Measurements on CuScO2 (R-3m) find a volume of 12.75 Å³/atom (diffraction).
Q: What does PET-MAD-S 1.6 (machine-learned potential) give for delafossite CuScO2 (R-3m)?
A: The mean atomic volume is 12.7 Å^3/atom.

Q: What does PBE+D4 give for trigonal ordered In₀.₂₅Al₀.₇₅N (P3m1) (at 4 GPa)?
A: The m_h* (harmonic average over directions) is 0.723 mₑ.

Q: What does r²SCAN give for monoclinic MgMnO₂ (C2/m)?
A: The electron band mass is 0.38 mₑ.

Q: What does PBE+D3(BJ) give for orthorhombic CaMg (Imma)?
A: The computed band gap is 0.00 eV.

Task: estimate the r²SCAN result for trigonal ordered Cd₀.₅Zn₀.₅S (P3m1) (-4.5% biaxial strain in the (0001) plane, other dimensions held).
Answer: E_strain 45.56 meV/atom and mean in-plane stress σ_∥ (positive = tensile) -7.937 GPa

As measured, unstrained BaTiO3 (trigonal, R3m) has a static permittivity of 500 (173 to 203 K, approximate, below 1e8 Hz).
Task: estimate the RPBE result for rhombohedral BaTiO3 (R3m) (-1.5% uniaxial strain along [0001]).
Answer: static relative permittivity 30.0

Task: estimate the GGA-PBEsol result for BiAsO4 (Cmmm).
Answer: compression modulus 161 GPa

Task: estimate the GGA-PBEsol result for MgZnSe2 (Cm).
Answer: m_h* (harmonic average over directions) 0.365 mₑ

Task: estimate the rev-vdW-DF2 result for tetragonal Fe₂PCl (P4mm) (remark: doubtful).
Answer: mean atomic volume 16.1 Å^3/atom

Measurements on NaGdO2 (I41/amd) find a volume of 14.28 Å³/atom (diffraction).
Task: estimate the GGA-PBE result for tetragonal NaGdO₂ (I4₁/amd).
Answer: mean atomic volume 14.5 Å^3/atom

Task: estimate the SevenNet-l3i5+D3(BJ) (machine-learned potential) result for MgSn7O8 (R3m) (remark: without LO-TO splitting).
Answer: maximum zone-center phonon frequency (no LO-TO splitting) 566 cm⁻¹

Task: estimate the GGA-PBE result for trigonal MgCdZnTe₃ (P3m1) (+1% biaxial strain in the (0001) plane).
Answer: strain perpendicular to the (0001) plane -0.691 %

Task: estimate the r²SCAN result for a sheet of SnSe₂ (+2.4% uniaxial strain in its plane, at right angles to a shortest lattice vector, other dimensions held).
Answer: E_vac − E_VBM 6.42 eV

Q: What does GGA-PBE give for tetragonal scheelite BiVO₄ (I4₁/a) (started as C2/c)?
A: The energy relative to the I41/a phase is 0.000 meV/atom.

Task: estimate the MS2 result for rhombohedral Pb₇S₆Se (R3m) (remark: doubtful: it includes the strain energy of another functional's geometry).
Answer: heat of formation -0.30 eV/atom

Task: estimate the GFN1-xTB (tight binding) result for rhombohedral In₄GaAl₂P₇ (R3m) (+3% uniaxial strain along [11-20]).
Answer: mean atomic volume 24.6 Å^3/atom

Task: estimate the GGA-PBEsol result for trigonal ordered Hg₀.₅Zn₀.₅S (P3m1) (-3.6% biaxial strain in the (0001) plane, other dimensions held).
Answer: E_strain 27.98 meV/atom and mean in-plane stress σ_∥ (positive = tensile) -5.863 GPa

Q: What does LDA give for monoclinic PbCdSe₂ (Cm) (remark: doubtful)?
A: The mean atomic volume is 24.8 Å^3/atom.

Task: estimate the PBE+D3(BJ) result for monoclinic SnPtS₄ (P2/m).
Answer: compression modulus 45 GPa

Experimentally, BaO (Fm-3m) has a Poisson's ratio of 0.297 (rock salt, 298 K, adiabatic, Hill average of single-crystal constants, ultrasonic pulse), a longitudinal speed of sound of 4.523 km/s (rock salt, 298 K, adiabatic, Hill average of single-crystal constants, ultrasonic pulse), a transverse speed of sound of 2.436 km/s (rock salt, single crystal, 298 K, Hill average from single-crystal constants, ultrasonic pulse) and a Debye temperature of 291 K (NaCl type, from elastic constants).
Task: estimate the GGA-PBE result for rock-salt BaO.
Answer: polycrystalline Poisson's ratio ν (Hill average) 0.282, isotropic aggregate V_P 4.453 km/s, transverse sound velocity v_t of the polycrystalline aggregate 2.452 km/s and Debye characteristic temperature from elastic data 292.0 K

Q: What does r²SCAN give for cubic AuZn₃ (Pm3̄m) (on the lattice of AuCu3)?
A: The compression modulus is 219 GPa.

Q: What does HSE give for a sheet of NdLaSe6?
A: The magnetic moment is 0.37 Bohr magnetons per atom.

Q: What does GW (G₀W₀@PBE) give for tetragonal C₃Si (P4̄m2) (-2% biaxial strain in the (001) plane)?
A: The computed direct gap E_g,dir is 2.817 eV.

Q: What does RPBE give for hexagonal Zr₃S (P6₃22) (remark: doubtful: it includes the strain energy of another functional's geometry)?
A: The heat of formation is -0.72 eV/atom.

Q: What does GGA-PBEsol give for GeS (Fm-3m) (on the lattice of GeSe)?
A: The arithmetic mean of the Voigt and Reuss shear moduli is 40.66 GPa, the Hill-averaged Young's modulus is 92.77 GPa, the C11 is 117.3 GPa, the C12 is 5.94 GPa, the C44 is 32.88 GPa and the polycrystalline Poisson's ratio ν (Hill average) is 0.141.

Task: estimate the GGA-PBE result for TaNbO5 (I4mm).
Answer: lattice constant a 5.280 Å, c-axis lattice parameter 9.637 Å, ρ_calc 4.374 g/cm³, average nearest-neighbor distance ⟨d_NN⟩ 1.916 Å, minimum first-shell distance around O 1.894 Å and maximum first-shell bond length around oxygen 1.941 Å

Task: estimate the GGA-PBEsol result for orthorhombic Hf₂ZrNbO₈ (Pmm2) (+0.8% biaxial strain in the (001) plane).
Answer: mean atomic volume 10.9 Å^3/atom

Task: estimate the GGA-PBEsol result for monoclinic NiCu₅ (C2/m) (+1% biaxial strain in the (001) plane) (remark: doubtful).
Answer: mean in-plane stress σ_∥ (positive = tensile) 3.194 GPa

In experiments on CdSe (P63mc), the shear modulus is 15.3 GPa, the Young's modulus is 41 GPa (polycrystal, 298 K), the C11 is 74.1 GPa (hexagonal, single crystal, 298 K), the C12 is 45.16 GPa (hexagonal, single crystal, 298 K) and the C13 is 39.3 GPa (hexagonal, single crystal, constant electric field).
Task: estimate the r²SCAN result for wurtzite CdSe.
Answer: arithmetic mean of the Voigt and Reuss shear moduli 14.82 GPa, Hill-averaged Young's modulus 40.60 GPa, C11 72.73 GPa, C12 44.69 GPa and C13 37.70 GPa

Q: What does r2SCAN+rVV10 give for hexagonal GaTaC₂ (P6₃mc)?
A: The m_h* (harmonic average over directions) is 0.687 mₑ.

Q: What does GGA-PBE give for tetragonal Ca₂RuSnO₆ (P4/mmm)?
A: The mean density of states in a window of roughly ±0.2 eV centred on E_F is 0.291 states/eV per atom, the DOS spin polarization near E_F is -33.73 % and the largest on-site spin moment is 1.030 μB.

Task: estimate the PBE+D3(BJ) result for ZrSnSe3Te (P3m1).
Answer: mean atomic volume 26.1 Å^3/atom